## monoclinic Rb2CuAgZn2Se4 (space group C2/m, #12), uniaxial strain ε = -1.6% along [100]
DD-r2SCANH results
calculated band gap: 3.31 eV

## trigonal BS (space group P-3m1, #164)
rev-vdW-DF2 results
calculated band gap: 2.00 eV
measured: BS (rhombohedral (r-BS), R-3m): optical gap = 3.1 eV (powder, absorption onset at 400 nm, p-type, UV-vis absorption)

## hexagonal TaN (space group P-62m, #189)
rVV10 results
calculated band gap: 0.00 eV
measured: band gap = 0 eV (ε, hexagonal, a metal, no gap)

## rhombohedral SiP (space group R3m, #160), uniaxial strain ε = +1% along [1-100]
HSE06+D3(BJ) results
calculated band gap: 0.71 eV
measured: unstrained SiP (Cmc21): band gap = 1.71 eV

## hexagonal LaNi3Cu2 (space group P6/mmm, #191), (0001)-plane biaxial strain: -1.2%
HISS results
calculated band gap: 0.00 eV
measured: unstrained LaNi3Cu2 (Haucke compound, P6/mmm): band gap = 0 eV (a metal, no gap)

## tetragonal Ca3Cu2Ga (space group P4/mmm, #123)
DFT (PBEsol) results
calculated band gap: 0.00 eV

## tetragonal Pb2SeTe (space group P4/nmm, #129), (001)-plane biaxial strain: +0.8%
DFT (PBEsol) results
calculated band gap: 0.33 eV
measured: unstrained PbSe0.5Te0.5 (alloy, Fm-3m): band gap = 0.3 eV (300 K, optical gap)

## trigonal LiInAs (space group P-3m1, #164)
HSE06 hybrid DFT results
calculated band gap: 0.48 eV